Q: What does a hybrid's calculation of manganese's light (HSE06 ΔSCF on r2SCAN+U's structure, scaled to measurement) give for lithium magnesium germanate (space group P2_1/c)?
A: The Mn²⁺ emission energy is 2.27 eV.

Q: What does r2SCAN+rVV10 give for sodium yttrium bromide (space group P2_1/c)?
A: The formation energy is -1.93 eV atom⁻¹.

Q: What does VASP (PBEsol with hybrid band edges) give for Al-doped SnO2 (10^17 cm⁻³) grown at 900 °C with an anion share of 1?
A: The acceptor level above the valence band maximum is 1.02 eV.

Task: estimate the DFT-r2SCAN result for magnesium boron nitride (space group P4/mmm).
Answer: net magnetization 0.00 μ_B/atom

Q: What does our DFT code (PBEsol) give for MoS2: monolayer MoS2 with 1 Mo, 1 N and 2 O added, and 2 S removed, structure db57da?
A: The net change in energy since the start is -0.81 eV.

Q: What does DFT-r2SCAN give for Er3Pt2 (space group C2/m) (remark: 4f moments left out)?
A: The maximum on-site magnetic moment is 0.06 μB, the saturation magnetic polarisation J_s is 0.03 T and the magnitude of the spin polarization at the Fermi level is 15 %.

Q: What does DFT-r2SCAN give for PaRh3Be(211) surface (space group Pm-3m) (alternative slab cut)?
A: The surface energy per unit area is 1.66 J m-2.

Q: What does our DFT code (r2SCAN) give for P-doped ZnTe (10^19.3 cm⁻³) grown at 1000 °C with an anion share of 0?
A: The log10 hole carrier concentration (cm-3) is 19.30 and the chemical potential excess over saturation is -0.572 eV.

Task: estimate the DFT-r2SCAN result for Nb4N5(100) surface (space group I4/m).
Answer: WF 3.74 eV

Q: What does DFT-PBEsol give for a 14 µm, 2×10¹⁵ cm⁻³ doped 3C-BN drift region?
A: The formation energy with respect to the binary compounds is 0.0 meV per atom.

Task: estimate the r2SCAN+rVV10 result for the (0001) surface of MgGaCl3 (space group R-3).
Answer: E_vac − E_VBM 6.16 eV

Task: estimate the r2SCAN+rVV10 result for TlSc2InSe4 (space group R-3m) (ISPIN = 1).
Answer: ρ_calc 5.89 g/cm³ and E_coh 4.42 eV atom⁻¹